Simulation summary

Calculations on La2Tl2SSe3 [#156] with r²SCAN yield a calculated density of 6.260 g/cc, an average distance from each atom to its closest neighbor of 3.068 Å, an a of 4.369 Å, a c-axis length of 15.34 Å and an average distance from the La site to its 6 nearest neighbors of 2.994 Å.
With optB88-vdW, we obtain for Li2LuBiTe4 [P2/m] (remark: doubtful: it includes the strain energy of another functional's geometry) an enthalpy of formation of -0.91 eV/atom.
Calculations on GaSiO3 [#162] (shear strain of +2.25% between the [0001] and [11-20] directions) with r²SCAN yield an average distance from each atom to its closest neighbor of 1.801 Å, a minimum distance from O to its nearest neighbors of 1.773 Å and a maximum distance from O to its first-shell neighbors of 1.915 Å.
With r2SCAN+D3(BJ), we obtain for MgZr3 [#139] (biaxially strained by +1.5% in the (001) plane, cell otherwise fixed) (remark: doubtful: the average over energy may be far from the value at the Fermi level itself, and can even change the other way) a mean density of states in a window of roughly ±0.2 eV centred on E_F of 0.785 states/eV per atom.
With BLYP, we obtain for Rb2PdF5 [#123] (remark: doubtful: it includes the strain energy of another functional's geometry) an enthalpy of formation of -2.22 eV/atom.
With PBEsol, we obtain for Mg4Pd3AuAl2 [C2] an enthalpy of formation of -0.61 eV/atom.
Calculations on ScRhNiHg [F-43m] with r²SCAN yield a mean density of states in a window of roughly ±0.2 eV centred on E_F of 0.599 states/eV per atom and a mean carrier speed at the Fermi energy of 3.445 10⁵ m/s.
Measurements on Te2Bi2Se (R-3m) find a highest zone-centre phonon of 157.7 cm⁻¹ (8 K, Raman scattering). Calculations on tetradymite-type Te2Bi2Se with r2SCAN+D3(BJ) (remark: without LO-TO splitting) yield a highest-frequency Γ mode without LO–TO splitting of 156 cm-1.
Calculations on In4AlPAs4 [#44] (under 4.5 GPa pressure) with HSE06 (remark: without LO-TO splitting) yield a highest-frequency Γ mode without LO–TO splitting of 377 cm-1.
Calculations on Mg5STe4 [#160] with MACE-MPA-0 (machine-learned potential) yield a G_Hill of 13.56 GPa, a polycrystalline Young's modulus (Hill) of 36.66 GPa, an elastic constant C11 of 63.71 GPa, an elastic constant C12 of 32.96 GPa, an elastic constant C13 of 26.81 GPa and an elastic constant C33 of 70.29 GPa.
With PBEsol, we obtain for RuIn3 [#136] a V/N of 22.0 Å³/atom.
With HSE12s+SOC, we obtain for K3TeO3F3 [#146] a calculated E_g (direct) of 5.129 eV.